Computed values

Calculations on Cs2SrCdBi2 intermetallic [P-4m2, tetragonal] (at the lattice parameters of Cs2SrMgBi2) with HSE12 yield a lowest optical phonon frequency at Γ (imaginary shown as negative) of 38.46 cm^-1.

Calculations on LiNbIrIn intermetallic [F-43m, cubic] with DFT-PBEsol (remark: doubtful) yield a total (electronic + ionic) dielectric constant of 39.7.

With DFT-PBEsol, we obtain for indium cobalt bismuth antimonide (In4Co4BiSb3) [P-43m, cubic] (ε_[110] = +1%, uniaxial) a lowest optical phonon frequency at Γ (imaginary shown as negative) of 58.37 cm^-1.

With DFT-PBEsol, we obtain for calcium iridium platinum oxide (CaIrPtO6) [P312, trigonal] a V/N of 12.8 Å³ per atom.

Calculations on NaAg2InCl6 [R3] (-4.5% biaxial strain in the (0001) plane, other dimensions held) with DFT-r2SCAN yield a lowest optical phonon frequency at Γ (imaginary shown as negative) of 41.67 cm^-1, a mean clamped-ion dielectric constant of 3.522 and a static refractive index n(0) averaged over directions of 1.877.

With DFT-HSE06, we obtain for YScAl2N4 [C2/m] (+1.2% biaxial strain in the (010) plane) a theoretical lowest direct bandgap of 2.682 eV.

With MACE-MPA-0 (machine-learned potential), we obtain for ScTiAg8 intermetallic [P4/m, tetragonal] a modulus of rigidity (Hill average) of 32.00 GPa, a Hill Young's modulus EH of 85.93 GPa, an elastic tensor component C11 of 126.2 GPa, an elastic tensor component C12 of 73.56 GPa, an elastic tensor component C13 of 79.41 GPa and an elastic tensor component C33 of 105.5 GPa.

Calculations on copper titanium phosphide (CuTiP2) [P4/nmm, tetragonal] (at the lattice parameters of CuZrP2) with DFT-r2SCAN yield a basal-plane ρe-ph at 300 K of 35.31 μΩ·cm, an e-ph resistivity at 300 K (I ∥ c) of 102.7 μΩ·cm, an electron-phonon coupling parameter of 0.504 and a mean free path le of conduction electrons at 300 K of 3.817 nm.

With PBEsol+DMFT, we obtain for ZrPdGe2 [P4/nmm] (on the lattice of ZrAuGe2) a maximum PM-phase persistent d-shell moment of 0.029 μB, a largest instantaneous d-shell moment m_inst of 0.754 μB and a QP mass enhancement of 1.018.

With DFT (LDA), we obtain for Ti2Cr intermetallic [Cmcm, orthorhombic] (ε_[010] = -1.2%, uniaxial) a theoretical bandgap of 0.00 eV.

Calculations on palladium indium fluoride (Pd2InF8) [C2/m, monoclinic] (ε_[010] = -1%, uniaxial) with PET-MAD-S 1.6 (machine-learned potential) yield a V/N of 13.6 Å³ per atom.

Calculations on Ba2AuInO4 [P4/mmm] with DFT-PBEsol (remark: doubtful: two programs disagree under PBEsol) yield a mh* (harmonic average over directions) of 0.965 m₀.

With DFT-r2SCAN, we obtain for Nb8AsP7 [Cmm2, orthorhombic] (at p = 3 GPa) a lowest optical phonon frequency at Γ (imaginary shown as negative) of 93.20 cm^-1.

With DFT-PBEsol, we obtain for CsBaGaCl6 [P312] (remark: without LO-TO splitting) a highest phonon wavenumber at q = 0 (without LO–TO splitting) of 267 cm^-1.

Calculations on Cu2AsTe [P-6m2, hexagonal] with DFT-HSE06 (remark: without LO-TO splitting) yield a highest phonon wavenumber at q = 0 (without LO–TO splitting) of 210 cm^-1.

Calculations on silver copper gallium oxide (AgCuGa2O4) [P-6m2, hexagonal] ((0001) in-plane biaxial strain of -3.6%) with DFT-PBEsol (remark: without LO-TO splitting) yield a highest phonon wavenumber at q = 0 (without LO–TO splitting) of 741 cm^-1.

Calculations on HfSn4S3Se7 [P3m1, trigonal] with HSEsol yield a theoretical bandgap of 0.83 eV.

With optB86b-vdW, we obtain for Fe2CoNi intermetallic [F222, orthorhombic] a net magnetic moment μ of 1.80 Bohr magnetons per atom.

With B3PW91, we obtain for silver aluminium selenide (AgAlSe2) [P3m1, trigonal] a theoretical lowest direct bandgap of 2.217 eV. In the lab, AgAlSe2 (I-42d) shows a band gap of 2.55 eV.

With HISS+SOC, we obtain for lead cadmium telluride (Pb3CdTe4) [Pmmm, orthorhombic] ((001) biaxial strain, ε∥ = +2%, ε⊥ = 0) an elastic strain energy of 8.157 meV per atom and a ⟨σ∥⟩ (tension positive) of 1.926 GPa.

With DFT-r2SCAN, we obtain for Mg3Sc4Rh intermetallic [P4/mmm, tetragonal] (remark: doubtful) a spin polarisation of the electronic states near the Fermi level of 5.66 %.

Calculations on Nb6NiAu intermetallic [Pm-3, cubic] with SevenNet-l3i5 (machine-learned potential) (remark: without LO-TO splitting) yield a highest phonon wavenumber at q = 0 (without LO–TO splitting) of 241 cm^-1.

With DFT-PBEsol, we obtain for TaVCN [P-3m1, trigonal] an elastic tensor component C33 of 685.4 GPa, an elastic tensor component C44 of 223.1 GPa, an isotropic Poisson ratio (VRH) of 0.230, a polycrystalline P-wave velocity of 7.431 km s⁻¹, a polycrystalline shear wave velocity of 4.399 km s⁻¹ and a ΘD (elastic) of 674.1 K.

With DFT (LDA), we obtain for ScGe2BiSe5 [P3m1, trigonal] a near-Fermi-level density of states (DOS, window half-width ≈ 0.2 eV) of 0.257 states/eV per atom.

Calculations on magnesium molybdenum selenide (MgMoSe4) [C2/c, monoclinic] ((010) in-plane biaxial strain of +1.5%) with rVV10 yield a V/N of 25.4 Å³ per atom.

Calculations on HfIn2Pt2 intermetallic [C2/m, monoclinic] with HSEsol yield a near-Fermi-level density of states (DOS, window half-width ≈ 0.4 eV) of 0.187 states/eV per atom and a mixing energy relative to Hf3Pt2 and In3Pt2 in the P-3m1 structure of -132.1 meV per atom.

Calculations on SnGe6C [P3m1, trigonal] (ε_[0001] = +2.25%, uniaxial) with MACE-MPA-0 (machine-learned potential) yield a V/N of 22.2 Å³ per atom.

Calculations on HfZr2Pt3Zn3 intermetallic [Amm2, orthorhombic] with DFT-PBEsol yield an E_form of -0.82 eV per atom.

Calculations on Mg2Pd3Sn [C2/m] with DFT-HSE06 yield a theoretical bandgap of 0.00 eV.

Calculations on strontium tin tungsten oxide (SrSnWO6) [P312, trigonal] with DFT-r2SCAN yield a lowest optical phonon frequency at Γ (imaginary shown as negative) of 75.62 cm^-1, a mean clamped-ion dielectric constant of 3.850, a static refractive index n(0) averaged over directions of 1.962 and a signed birefringence (nε − nω) of -0.295.

With DFT-HSE06, we obtain for Cu6MgAl intermetallic [Fm-3m, cubic] (at the lattice parameters of Pt6MgAl) a lowest optical phonon frequency at Γ (imaginary shown as negative) of 66.77 cm^-1.

Calculations on MgCd6Se5Te2 [R3m, rhombohedral] with DFT-PBEsol yield a V/N of 29.6 Å³ per atom.